Computed values

Zn2PdMo (space group #123) / PET-OMat-S (machine-learned potential) / C44: 88.46 GPa / Poisson's ratio (Hill): 0.335 / longitudinal wave velocity of the polycrystalline aggregate: 4.880 km/s / polycrystalline shear wave velocity: 2.432 km/s / θ_D from the mean sound velocity: 332.0 K
Cd3SSe2 (space group #119) / r²SCAN (remark: without LO-TO splitting) / ω_max(Γ): 257 cm^-1
BaAsH (space group #11) / PBEsol+D3 / theoretical band-gap energy: 0.27 eV
alpha-calcium fluoride, uniaxial strain ∥ [110]: -0.75% / WC / cell volume per atom: 13.3 Å³/atom [expt.: unstrained CaF2 (Fm-3m): volume = 13.59 Å³/atom (298 K, diffraction)]
Mo4IrRh3 (space group I4/mmm) / r²SCAN / mass density: 12.62 g/cm3 / mean NN distance: 2.734 angstrom / a: 5.468 angstrom / c-axis lattice parameter: 7.787 angstrom / average nearest-neighbor distance around Ir (CN = 12): 2.740 angstrom / average nearest-neighbor distance around Rh (CN = 12): 2.740 angstrom
Gd3As2Bi (space group #164) / rMS-RPBEl / near-Fermi-level density of states (DOS, window half-width ≈ 0.2 eV): 0.227 states/eV per atom / spin polarization near the Fermi level: 14.69 % / largest local magnetic moment (spin contribution): 6.861 μB
Ga2PdAgTi2 (space group #187) / SCAN / ΔH_f: -0.49 eV atom⁻¹
TiAg2Li2Se4 (space group #21) / r²SCAN / hole effective mass m_h* harmonically averaged over directions: 0.657 m₀